How well do first-principles methods describe CuAuSe4 (P21/m)?

Volume. Calculations give 23.19 Å³/atom with GGA-PBE and 22.6 Å³/atom with r²SCAN. Measurements give 21.67 Å³/atom (diffraction).

Band gap. Calculations give 0.48 eV with HSE, 0.00 eV with GGA-PBE and 0.10 eV with r²SCAN. Measurements give 0.52 eV (optical gap, roughly, at room temperature, by diffuse reflectance).